Simulation summary

DFT (PBEsol) predicts that CuNiRh$_{2}$ [Cm, #8] has a formation energy of 0.10 eV/atom.
DFT (PBEsol) predicts that TaLi$_{7}$O$_{6}$ [R3, #146] has a volume of 9.2 Å³/atom.
DFT (PBE) gives AlGa$_{2}$ScO$_{6}$ [R3, #146] a hole mass (harmonic mean over directions) of 2.117 m_e.
DFT (LDA) gives AlB$_{2}$N$_{3}$ [P3m1, #156] (remark: doubtful: the average over energy may be far from the value at the Fermi level itself, and can even change the other way) a density of states within about 0.4 eV of the Fermi level of 0.190 states/eV per atom.
DFT (PBE) gives CdTe (biaxially strained by -1% in the (110) plane) an energy relative to the unstrained cell of 1.426 meV/atom and a mean in-plane stress, positive in tension of -0.628 GPa.
DFT (PBEsol) predicts that SnAl$_{2}$SrO$_{6}$ [R32, #155] has a volume of 10.3 Å³/atom.
DFT (r2SCAN) predicts that Ta$_{3}$ZrC$_{4}$ [C2/m, #12] (biaxially strained by +1% in the (001) plane) has a longest distance from C to its first shell of neighbours of 2.316 Å and a strain normal to the (001) plane of -0.485 %.
DFT (PBE) predicts that HfMgAs$_{2}$ [I$\bar{4}$2d, #122] (remark: without LO-TO splitting) has a highest zone-center phonon of 237 cm-1.
DFT (PBEsol) predicts that beta-CuI [P6$_{3}$mc, #186] has a volume of 26.2 Å³/atom. When it is measured, the volume is 28.51 Å³/atom (diffraction).
DFT (PBEsol) predicts that RuCoSi4 [R-3m] (at 20 GPa) has a lattice constant a of 3.625 Å, a lattice constant c of 19.72 Å, a density of 6.045 g/cm³, a mean distance to the nearest neighbour of 2.237 Å, a shortest distance from Si to its first shell of neighbours of 2.189 Å and a longest distance from Si to its first shell of neighbours of 2.648 Å.
MACE-MPA-0 (machine-learned potential) gives ordered Zn$_{0.5}$Hg$_{0.5}$S [R$\bar{3}$m, #166] a lowest optical phonon at the zone centre (negative if imaginary) of -106.5 cm⁻¹.
GW (G₀W₀@PBE) gives LiBr [P6$_{3}$/mmc, #194] a theoretical band gap of 6.99 eV. In experiments on LiBr (rock salt, Fm-3m), the band gap is 7.6 eV (mostly low-temperature values).
DFT (PBEsol) predicts that an ultrathin sheet of Pt₃TeSSe₄ (uniaxial ε = +1.6% along the shortest lattice translation) (remark: doubtful) has an electron affinity of 4.59 eV.
DFT (PBEsol) gives ordered In$_{0.25}$Ga$_{0.25}$Al$_{0.5}$N [P$\bar{4}$2m, #111] a lowest optical phonon at the zone centre (negative if imaginary) of 152.9 cm⁻¹, a mean electronic relative permittivity of 5.691 and a long-wavelength refractive index (mean over directions) of 2.386.
DFT (PBEsol) predicts that trigonal K$_{1.5}$Na$_{0.5}$CrO$_{4}$ (uniaxial strain ε = +2% along [0001]) (remark: doubtful) has an electron effective mass of 4.87 m_e.
HSEsol predicts that In$_{2}$Sc$_{2}$YN$_{5}$ [Immm, #71] ((001) plane strained biaxially by +1.6%, remaining dimensions unchanged) has a theoretical band gap of 1.79 eV.
DFT (PBE) predicts that NiCoRuGe$_{6}$ [Imm2, #44] (remark: doubtful: it includes the strain energy of another functional's geometry) has a formation energy of -0.05 eV/atom.
PET-OMat-S (machine-learned potential) predicts that a sheet of BiSbS3 has a mean in-plane Young's modulus of the sheet of 58.04 N/m.
PBE+U gives VWGdO$_{6}$ [P$\bar{3}$1c, #163] a volume of 13.2 Å³/atom.
PW91 predicts that In₂TaScAs₂ [No. 22] (+0.75% equibiaxial strain in (001)) has a density of states within about 0.2 eV of the Fermi level of 0.536 states/eV per atom, an energy relative to the unstrained cell of 1.198 meV/atom and a mean in-plane stress, positive in tension of 1.242 GPa.
r2SCAN+D3(BJ) predicts that CdAuSb [F$\bar{4}$3m, #216] (uniaxial strain ε = +2.4% along [001]) has a theoretical band gap of 0.00 eV.
DFT (PBEsol) gives ordered CuMnP$_{0.25}$As$_{0.75}$ [Amm2, #38] (biaxially strained by -2% in the (001) plane) (remark: not the ground state; doubtful) a mean in-plane stress, positive in tension of -2.295 GPa.
DFT (PBEsol) predicts that vacancy-ordered double perovskite SnK$_{2}$Br$_{6}$ [Fm$\bar{3}$m, #225] (biaxially strained by -1.6% in the (001) plane) (remark: doubtful) has a hole mass (harmonic mean over directions) of 0.956 m_e.
PBE+U gives TlFe5O8 [C2/m] a largest spin moment on one atom of 4.290 μB.